Calculated properties

Crystal & Symmetry & experiment & Theory & Remark & Cell volume per atom [Å³/atom] \\
\hline
TiMoReS$_{6}$ & #8 & - & rVV10 & - & 19 \\
Si$_{2}$GeN$_{4}$ & #11 & - & PBEsol & - & 11 \\
Zr$_{2}$TiGaC & #63 & - & HSE06 & - & 17 \\
NbCo5PtAl & Amm2 & - & PET-OMat-S (machine-learned potential) & - & 13 \\
Mg$_{3}$N$_{2}$ & #194 & - & r2SCAN & - & 13 \\
La$_{8}$AgCu$_{2}$ & #12 & - & PET-OMAD-S (machine-learned potential) & - & 28 \\
TiSiSb & #129 & - & r2SCAN & - & 18 \\
Mg$_{4}$ZnIn$_{5}$ & #123 & - & PBEsol & - & 22 \\
SrNi$_{3}$Ge$_{2}$ & #194 & - & r2SCAN & - & 17 \\
La4Cs4SeS3Te4 & R3m & - & r2SCAN & - & 38 \\
Pd$_{2}$TeSe$_{6}$ & #162 & - & PBEsol & doubtful: it relaxed to a cell whose proportions differ from the given one's by over 8% & 21 \\
RbI$_{2}$ & #139 & - & r2SCAN & - & 51 \\
TiNbI6 & C2/m & - & r2SCAN+D3(BJ) & - & 35 \\
Sc$_{4}$GeS$_{3}$ & #139 & - & r2SCAN & - & 19 \\
AlB2-type YB$_{2}$ & - & volume = 11.98 Å³/atom (diffraction) & HSEsol & - & 12 \\
MnVCrWO$_{8}$ & #35 & - & SevenNet-l3i5 (machine-learned potential) & - & 11 \\